First-principles data

compound & symmetry & system & functional & volume [Å³ per atom] & measured \\
\hline
AlAsGa4P4 & Imm2 & - & GFN1-xTB (tight binding) & 22.5 & - \\
AlCuGa & P4/nmm & - & optB86b-vdW & 16.0 & - \\
Ag4O3S3 & P1 & - & HSE06 hybrid DFT & 17.1 & - \\
NbRh & Cmmm & - & TM & 15.6 & NbRh (P4/mmm): volume = 15.38 Å³/atom (diffraction) \\
In5AlP6 & Pmm2 & - & r2SCAN meta-GGA & 24.8 & - \\
CoCu4PtSc6 & C2/m & - & r2SCAN meta-GGA & 16.8 & - \\
BeCdSn2Bi4 & I-4 & - & r2SCAN+rVV10+SOC & 34.1 & - \\
OPt2S & Fmmm & - & GGA-PBEsol & 15.3 & - \\
Na2PtS2 & Cmc2_1 & - & DFT-LDA & 19.0 & - \\
AuNa3S2 & R-3c & - & GGA-PBEsol & 23.1 & volume = 23.31 Å³/atom (diffraction) \\
AuBi3Fe & P2_1/m & - & r2SCAN meta-GGA & 25.4 & - \\
InGa3NP2As & Pmm2 & -1.5% biaxial strain in the (001) plane & GGA-PBEsol & 19.1 & - \\
V4ReCu3As4 & I4mm & - & GGA-PBEsol & 14.1 & - \\
tulameenite (CuFePt2) & - & - & HISS & 14.1 & - \\
Hf2WPd & P4/mmm & +3% uniaxial strain along [110] & r2SCAN meta-GGA & 18.3 & - \\
BaSr3Bi2O & Immm & - & HSE12+SOC & 33.2 & - \\